First-principles data

Task: estimate the AFQMC on cohesion (against r²SCAN) result for PbSb2O6-type calcium metaantimonate (space group P-31m).
Answer: correction by AFQMC to the cohesive energy -0.06 eV per atom

Q: What does the RPA on the volume (on r²SCAN's orbitals) give for K2In7 (space group P-3m1)?
A: The volume by the RPA is 29.52 Å³ per atom.

Task: estimate the the RPA on formation and cohesion (on r²SCAN's orbitals) result for HfVSi (space group P4/nmm).
Answer: formation energy by the RPA -0.70 eV per atom

Task: estimate the DFT-r2SCAN result for La4AuIn12 (space group Im-3m).
Answer: energy of formation -0.59 eV per atom

Task: estimate the r²SCAN+rVV10 result for Rb2GeBr6 (space group Fm-3m).
Answer: net moment 0.00 μB per atom

Q: What does DFT-r2SCAN give for Tm5Co2Ag (space group I4/mcm)?
A: The density is 10.04 g/cm³, the energy above competing phases is 27 meV/atom and the states at Fermi level is 0.68 per eV per atom.

Q: What does DFT-r2SCAN give for AuNbS2 (space group P-6m2)?
A: The volume is 18.8 Å³ per atom.

Q: What does DFT-HSE06 give for perovskite ErScO3?
A: The density is 7.20 g/cm³ and the energy above competing phases is 41 meV/atom.

Q: What does AFQMC on cohesion (with the RPA's size correction) give for SrBiO2Cl (space group Cmcm)?
A: The cohesive energy by AFQMC is 4.462 eV per atom and the share of the cohesive energy that comes from correlation is 44 %.

Q: What does DFT-r2SCAN give for CeCo9Ge4 (space group I4/mcm) (remark: not an altermagnet)?
A: The spin polarisation of a current along its best direction is 0.00 %, the largest altermagnetic splitting is 0.00 eV and the mean altermagnetic splitting is 0.000 eV.

Task: estimate the r²SCAN+rVV10 result for the CsSb5Te8(40-1) surface (space group C2/m).
Answer: surface energy 0.25 J/m²

Q: What does r²SCAN+DMFT at 600 K with U = 6.6 eV and a fixed double counting give for FeB (iron monoboride) (space group Cmcm) (u: 6.6, double counting: fixed, bands: r2scan, kelvin: 600)?
A: The magnetic ions' share of the states at the poorer edge of the gap by DMFT, taken as 0 if there is no gap or a wide band sets it is 0.00 %.

Task: estimate the DFT-r2SCAN result for the Be2TeSe(102) surface (space group I-42d).
Answer: surface energy 0.47 J/m²

Q: What does DFT-r2SCAN give for Cs3PSe4 (space group Pnma)?
A: The energy of formation is -1.09 eV per atom.

Q: What does DFT-r2SCAN give for NiIrO4 (space group P2/c)?
A: The density is 8.76 g/cm³, the cohesive energy is 4.77 eV/atom and the states at Fermi level is 0.22 per eV per atom.

Q: What does G0W0@r²SCAN give for Sr2NiWO6 (strontium nickel tungstate) (space group I4/m) (start: r²SCAN)?
A: The band gap by G0W0 from r2SCAN is 3.76 eV, the least direct gap within one spin by G0W0 from r2SCAN is 3.84 eV, the splitting of the conduction edge between the spins by G0W0 from r2SCAN is 0.00 eV and the splitting of the valence edge between the spins by G0W0 from r2SCAN is 0.00 eV.
As measured, it has an optical gap of 3.17 eV (from a Tauc plot for direct transitions, at room temperature, by diffuse reflectance, on a powder).

Q: What does DFT-r2SCAN give for the (310) surface of Na3OCl (space group Pm-3m)?
A: The surface energy is 0.55 J/m².

Task: estimate the r²SCAN+rVV10 result for CdZnMnTe3 (space group Imm2).
Answer: calculated band gap 1.81 eV

Q: What does DFT-r2SCAN give for Mo2Ni3Ge (space group P63/mmc) (non-spin-polarized)?
A: The density is 9.86 g/cm³, the cohesive energy is 5.02 eV/atom and the states at Fermi level is 1.041 per eV per atom.

Q: What does r²SCAN+rVV10 give for SiSe2 (silicon(IV) selenide) (space group P21/c)?
A: The energy of formation is -0.50 eV per atom.
Measurements on SiSe2 (Ibam) find a formation enthalpy of -180 kJ/mol (298 K, thermochemical tables).

Task: estimate the DFT-r2SCAN result for the TiTaSi(111) surface (space group Fmmm).
Answer: work function 3.72 eV

Q: What does DFT-r2SCAN give for tetragonal Ruddlesden-Popper Sr3Hf2O7?
A: The density is 6.89 g/cm³, the energy above competing phases is 27 meV/atom and the cohesive energy is 6.68 eV/atom.

Q: What does DFT-r2SCAN give for the (110) surface of Zn4Se3S (space group I-42m)?
A: The surface energy is 0.45 J/m².

Q: What does DFT-r2SCAN give for Ti3NbAu2C2 (space group P3m1)?
A: The density is 9.62 g/cm³, the energy above competing phases is 39 meV/atom, the cohesive energy is 5.99 eV/atom and the states at Fermi level is 0.71 per eV per atom.